FeNi₃ (Pmmn) by MACE-MPA-0 (machine-learned potential) -> volume 11 Å³ per atom [observed: FeNi3 (Pm-3m): volume 11.14 Å³/atom (diffraction)]
BaCdFSb (100) (P4/nmm), 7.0-Å-thick slab by PBE -> mean distance to the nearest neighbour 2.718 Å, distance between the film's outermost nuclei 5.223 Å
sphalerite-type cadmium telluride (110), 13.6-Å-thick slab by PBE -> surface energy 0.2 J/m²
Mg3ZnO4 (Pm-3m) by SevenNet-0 (machine-learned potential) -> highest zone-centre vibration of the computed cell 467.5 cm⁻¹, energy of mixing from ZnO and MgO in the Fm-3m structure -7.189 meV/atom
LaYO₃ (lanthanum yttrium oxide) (P3m1), (112̄0) slab, 7.6-Å-thick slab by PBEsol -> surface energy 1.1 J/m²
CoNiAl2 (P4/mmm), (110) surface, 10.2 Å film by r2SCAN -> density of states within about 0.2 eV of the Fermi level 0.441 states/eV per atom, spin polarisation near the Fermi level 13.45 %, largest spin moment on one atom 1.073 μB
ordered In₀.₅Al₀.₅N (P3m1) by PBE+D3 -> calculated band gap 1.1 eV [observed: In0.5Al0.5N (alloy, wurtzite, P63mc): optical gap 2.56 eV (film, sputtered on sapphire, degenerate n-type 10^20-10^21 cm-3, Burstein-Moss shifted)]
C₃Ta₂Ti₂ (R3m), neutral vacancy on the C sublattice (V_C) (site 2 of 3), 28-atom supercell by PBEsol -> mean outward shift of the defect site's first shell of neighbours 0.048 Å, largest shift of a host atom 0.067 Å
Ga₂InPSb₂ (Imm2) by r2SCAN -> calculated gap between filled and empty levels 0.102 eV
Mo₃ReS₈ (Cm) by LDA (remark: doubtful) -> density of states within about 0.4 eV of the Fermi level 0.339 states/eV per atom
Li2ScInO4 (I-4m2) by SevenNet-0 (machine-learned potential) -> lowest optical phonon at the zone centre (negative if imaginary) 135.1 cm⁻¹
Fe₃Mn₃Si₂ (R3m), Cr replacing Mn (Cr_Mn) (next to 4 Fe and 4 Mn), 16.7% Cr doping by PBE (remark: doubtful) -> lattice constant a 3.954 Å, lattice constant c 19.38 Å, mean distance from the doped site to its 8 nearest neighbours 2.413 Å, change in volume per atom -0.590 %